DFT results

* ordered Mg₂Ge₀.₅Sn₀.₅ (R-3m, rhombohedral): r²SCAN bulk elastic modulus 51 GPa
* Cs6B2AsP3 (P1): r²SCAN (remark: without LO-TO splitting) highest optical phonon frequency at Γ 1126 cm^-1
* Sr₂CuO₃ (Immm, orthorhombic), uniaxially strained by -2% along [001]: HSE lowest zone-center optical phonon frequency (negative if imaginary) 120.5 cm^-1
* ZrS₂ (P6₃mc, hexagonal), lattice fixed to that of SnS₂: HSE06+D3(BJ) calculated lowest direct bandgap 2.506 eV
* Na₂CaO₂ (P-3m1, trigonal): HLE16 mean electronic dielectric constant ε∞ 2.733, n_avg (long-wavelength limit, mean over directions) 1.653, birefringence (ne − no) -0.036
* CdThBr₆ (C2/m, monoclinic): rVV10 (remark: doubtful) hole eff. mass (directional harmonic avg.) 1.699 m0
* CsNaCdS₂ (I-4m2, tetragonal): PBEsol+D3 atomic volume 26.6 Å³/atom
* KAlS₂ (C2, monoclinic): PET-MAD-S 1.6 (machine-learned potential) bulk elastic modulus 18 GPa
* Cu₂TeI₅Br (P1, triclinic): PET-OMat-S+D3(BJ) (machine-learned potential) atomic volume 32.8 Å³/atom
* K₂HgSnSe₄ (I-42m, tetragonal), at p = 2 GPa: WC calculated lowest direct bandgap 1.592 eV
* Ba3As2Bi (P-62m): r²SCAN formation enthalpy -1.20 eV/atom
* Zn6ZrO8 (Fm-3m): GGA-PBEsol atomic volume 10.7 Å³/atom
* Ca₄BiTe₂Br (I4/mmm, tetragonal): HSE calculated lowest direct bandgap 1.821 eV
* CoAu₂AgIn (P3m1, trigonal): r2SCAN+rVV10 atomic volume 18.6 Å³/atom
* Li2Al2SSe3 (C2): GGA-PBEsol (remark: without LO-TO splitting) highest optical phonon frequency at Γ 411 cm^-1
* ZnMoN₂ (P6₃/mmc, hexagonal): GLLB-SC effective mass of electrons 0.53 m0
* Sr₂Au (I4/mcm, tetragonal): r²SCAN product of resistivity and electron mean free path along the c direction 18.11 10⁻¹⁶ Ω m²
* Cs₃RbNa₄Se₂Te₂ (I4mm, tetragonal): PET-MAD-S 1.6 (machine-learned potential) bulk elastic modulus 18 GPa
* Pb₅S₂Se₂Te (R3m, rhombohedral), ε = +2% along [0001], all other strain components zero: r²SCAN (remark: without LO-TO splitting) highest optical phonon frequency at Γ 217 cm^-1
* ordered ZnS₀.₅Te₀.₅ (P3m1, trigonal), biaxially strained by -1.2% in the (11-20) plane: PET-OMat-S (machine-learned potential) strain energy per atom 2.247 meV atom⁻¹, average in-plane normal stress (+ tensile, − compressive) -1.191 GPa
* Nb₂V₃Al (R-3m, rhombohedral), biaxially strained by +2.4% in the (11-20) plane: r²SCAN DOS within ~0.2 eV of EF 0.994 states/eV per atom, strain energy per atom 13.03 meV atom⁻¹, average in-plane normal stress (+ tensile, − compressive) 5.524 GPa
* AlRhPdZn (F-43m): HSE bulk elastic modulus 182 GPa
* TiMoInC (P6₃mc, hexagonal): HSE DOS within ~0.2 eV of EF 0.300 states/eV per atom
* TiCo₄Ga (F-43m, cubic): DFT-LDA (remark: doubtful) atomic volume 11.2 Å³/atom
* NbSnO₄ (P2₁3, cubic): r²SCAN lowest zone-center optical phonon frequency (negative if imaginary) -146.7 cm^-1
* Zr₃S₂Se₄ (P3m1, trigonal): rVV10 (remark: without LO-TO splitting) highest optical phonon frequency at Γ 304 cm^-1
* NbNi₆Cd (P4/mmm, tetragonal): GGA-PBEsol c33 269.1 GPa, c44 116.3 GPa, polycrystalline Poisson's ratio ν (Hill average) 0.311, polycrystalline longitudinal elastic wave velocity vl 5.745 km s⁻¹, vt (polycrystal) 3.006 km s⁻¹, Debye temperature ΘD from the average sound velocity 436.3 K
* Al₄PAsSb₂ (P3m1, trigonal): r²SCAN lowest zone-center optical phonon frequency (negative if imaginary) 45.81 cm^-1, lattice thermal conductivity at 300 K, averaged over x, y and z 28.94 W/m·K, lattice thermal conductivity κ⊥ (normal to c) at 300 K 33.99 W/m·K, κph ∥ c at 300 K 18.85 W/m·K, average κL at 300 K (isotopically pure) 29.34 W/m·K
* CsPbCO₃F (P-6m2, hexagonal), biaxially strained by +1% in the (0001) plane: HSE lowest zone-center optical phonon frequency (negative if imaginary) -100.5 cm^-1
* Pd3In (Pm-3m), +2% uniaxial strain along [001], other dimensions held: HSE lowest zone-center optical phonon frequency (negative if imaginary) 108.6 cm^-1
* LaYTa₂O₈ (P2, monoclinic), biaxially strained by +2.4% in the (001) plane: SevenNet-0+D3(BJ) (machine-learned potential) strain energy per atom 9.116 meV atom⁻¹, average in-plane normal stress (+ tensile, − compressive) 4.447 GPa
* Cu3Au-type VPt₃, uniaxially strained by +2% along [111]: MEAM (force field) atomic volume 14.5 Å³/atom [lab value: unstrained VPt3 (Pm-3m): volume = 14.59 Å³/atom (diffraction)]